Volume: theory against experiment

C2H7BaO8P (P21/c)
- calculated, r2SCAN+rVV10: 10.18 Å³/atom
- measured: 10.58 Å³/atom (293 K, diffraction)

CuGaCOCl4 (P-1)
- calculated, r2SCAN+rVV10: 22.73 Å³/atom
- calculated, r2SCAN+D4: 23.24 Å³/atom
- measured: 24.42 Å³/atom (288 K, diffraction)

Cs2SnI6 (Fm-3m)
- calculated, PBEsol: 42.87 Å³/atom
- calculated, SevenNet-l3i5+D3(BJ) (machine-learned potential): 43.68 Å³/atom
- calculated, PBE: 48.52 Å³/atom
- calculated, HSE06: 47.42 Å³/atom
- calculated, r²SCAN: 46.1 Å³/atom
- measured: 43.67 Å³/atom (293 K, diffraction)

Na2Ba (P63/mmc)
- calculated, PBEsol: 43.6 Å³/atom
- calculated, LDA: 40.15 Å³/atom
- calculated, PET-OMAD-S (machine-learned potential): 43.67 Å³/atom
- measured: 47.33 Å³/atom (diffraction)

Sr8CaCu4Re3O24 (Pm-3m)
- calculated, r²SCAN: 12.71 Å³/atom
- calculated, r2SCAN+U: 12.76 Å³/atom
- measured: 12.66 Å³/atom (diffraction)

Li2C6H4O8S2·4H2O (P-1)
- calculated, r2SCAN+rVV10: 8.82 Å³/atom
- measured: 9.38 Å³/atom (295 K, diffraction)

Na2O2 (P-62m)
- calculated, PBEsol: 12.31 Å³/atom
- calculated, LDA: 11.44 Å³/atom
- calculated, r²SCAN: 12.13 Å³/atom
- calculated, PBE: 12.83 Å³/atom
- calculated, HSE06: 12.3 Å³/atom
- measured: 12.48 Å³/atom (diffraction)
- measured: 12.40 Å³/atom (diffraction)

Cs4ThMo4O16 (P2/c)
- calculated, r²SCAN: 19.45 Å³/atom
- measured: 19.25 Å³/atom (293 K, diffraction)

Sr3Cu2Sc2O5S2 (I4/mmm)
- calculated, PBE0: 15.37 Å³/atom
- calculated, PBE: 15.64 Å³/atom
- calculated, PBEsol: 14.93 Å³/atom
- calculated, r²SCAN: 15.33 Å³/atom
- calculated, rVV10: 15.75 Å³/atom
- measured: 15.42 Å³/atom (diffraction)

RbAuI3 (C2/m)
- calculated, PBE0: 44.76 Å³/atom
- calculated, LDA: 36.49 Å³/atom
- calculated, revTPSS: 41.85 Å³/atom
- calculated, PBEsol: 39.07 Å³/atom
- calculated, HSE06: 44.8 Å³/atom
- measured: 40.85 Å³/atom (295 K, diffraction)

C6H8Li2O4 (P-1)
- calculated, r2SCAN+rVV10: 8.67 Å³/atom
- measured: 9.01 Å³/atom (120 K, diffraction)

Ba2Ta15O32 (R-3)
- calculated, r²SCAN: 12.76 Å³/atom
- calculated, HSEsol: 12.48 Å³/atom
- calculated, PBEsol: 12.61 Å³/atom
- calculated, HSE06: 12.77 Å³/atom
- calculated, r2SCANh: 12.7 Å³/atom
- measured: 12.61 Å³/atom (diffraction)